Formula & Space group & Theory & Volume [Å³/atom] & expt. \\
\hline
C$_{11}$H$_6$N$_2$O & P2$_1$/c & r2SCAN+rVV10 & 10.9 & - \\
As$_2$BaCu$_4$ & Cmmm & r2SCAN meta-GGA & 18.5 & As2BaCu4 (R-3m): volume 18.09 Å³/atom (diffraction) \\
BaNi5Ga3 & Cmcm & r2SCAN meta-GGA & 15.7 & - \\
Cu$_4$LaP$_3$ & P4/mmm & r2SCAN meta-GGA & 15.8 & Cu4LaP3 (P4/nmm): volume 15.40 Å³/atom (90 K, diffraction) \\
F$_6$FeSn & C2/m & r2SCAN+U & 15.7 & F6FeSn (R-3): volume 14.09 Å³/atom (diffraction) \\
HfIrPt$_2$ & P4/mmm & r2SCAN meta-GGA & 15.8 & - \\
Co$_4$HfPd & F$\bar{4}$3m & r2SCAN meta-GGA & 13.0 & - \\
MnWO3Cl2 & Cmcm & r2SCAN+U & 18.1 & - \\
CoNi$_2$Si & P4/mmm & r2SCAN meta-GGA & 10.4 & - \\
Fe$_4$Ni$_7$Pd & P$\bar{1}$ & r2SCAN meta-GGA & 11.4 & - \\
Ir$_2$RhZn$_5$ & I4/mmm & r2SCAN meta-GGA & 13.5 & - \\
Bi$_4$Pd$_6$Sr & P$\bar{6}$m2 & r2SCAN meta-GGA & 21.7 & - \\